EAM (force field) predicts that orthorhombic CuPd$_{3}$ (space group Cmmm) has a compression modulus of 179 GPa.

SevenNet-0 (machine-learned potential) gives rhombohedral HgO$_{6}$Sn$_{2}$Zn (space group R3) a compression modulus of 120 GPa.

PET-OMat-S (machine-learned potential) gives tetragonal BaCrSb$_{2}$ (space group I4/mmm) (remark: not the ground state) a compression modulus of 35 GPa.

PET-OMat-S (machine-learned potential) predicts that rhombohedral AlBP$_{2}$ (space group R3m) has a compression modulus of 104 GPa.

As measured, K (Im-3m) has a bulk modulus of 3.2 GPa (experimental value quoted from Kittel's table). GGA-PBEsol predicts that body-centered cubic potassium has a compression modulus of 4 GPa.

PET-OMat-S (machine-learned potential) predicts that monoclinic MoNTi (space group C2) has a compression modulus of 196 GPa.

When Mo (Im-3m) is measured, the bulk modulus is 272.5 GPa (298 K, isothermal). GGA-PBEsol predicts that molybdenum has a compression modulus of 277 GPa.

MACE-MPA-0 (machine-learned potential) predicts that rhombohedral Li$_{2}$MoO$_{6}$Re (space group R$\bar{3}$) has a compression modulus of 129 GPa.

MACE-MPA-0 (machine-learned potential) gives cubic yttrium phosphide (space group Fm$\bar{3}$m) (same cell size and shape as YAs) a compression modulus of 57 GPa.

GGA-PBEsol predicts that hexagonal AgBaBi (space group P6$_{3}$/mmc) has a compression modulus of 40 GPa.

PET-OMat-S (machine-learned potential) predicts that monoclinic CNi$_{2}$S$_{2}$Te (space group P2$_{1}$) has a compression modulus of 76 GPa.

In experiments on Mg (hcp, P63/mmc), the bulk modulus is 36 GPa. EAM (force field) predicts that dhcp magnesium (initially P63/mmc) has a compression modulus of 37 GPa.

MACE-MPA-0 (machine-learned potential) predicts that cubic Hg$_{2}$Ir$_{2}$O$_{7}$ (space group Fd$\bar{3}$m) has a compression modulus of 160 GPa.

Experiment gives W (Im-3m) a bulk modulus of 308 GPa (bcc). GGA-PBE predicts that tungsten has a compression modulus of 304 GPa.

PET-OMat-S (machine-learned potential) gives trigonal CdCu$_{2}$HgS$_{4}$ (space group P3m1) a compression modulus of 62 GPa.

GGA-PBEsol predicts that tetragonal ordered InP$_{0.2}$As$_{0.8}$ (space group I$\bar{4}$) has a compression modulus of 58 GPa.

MACE-MPA-0 (machine-learned potential) predicts that tetragonal CuInMn$_{2}$Te$_{4}$ (space group I$\bar{4}$2m) has a compression modulus of 40 GPa.

GGA-PBEsol predicts that Ga2InP2As (space group Imm2) has a compression modulus of 73 GPa.

MACE-MPA-0 (machine-learned potential) predicts that monoclinic Al$_{4}$CoNiPt$_{2}$ (space group Pm) has a compression modulus of 166 GPa.

Experimentally, Co (Fm-3m) has a bulk modulus of 187 GPa (fcc). r²SCAN predicts that fcc cobalt has a compression modulus of 211 GPa.

Experimentally, CdI2 (phase not stated) has a bulk modulus of 17.4 GPa. r²SCAN+D3(BJ) predicts that CdI2 (space group P42/nmc) has a compression modulus of 13 GPa.

GGA-PBE gives PdSi (space group P213) a compression modulus of 148 GPa.

PET-OMAD-S (machine-learned potential) gives AlB4P5 (space group Cm) (remark: doubtful: the cell isn't fully relaxed) a compression modulus of 140 GPa.

GGA-PBEsol gives Ba2ZrHfO6 (space group Fm-3m) (on the lattice of Ba2ZrTiO6) a compression modulus of 222 GPa.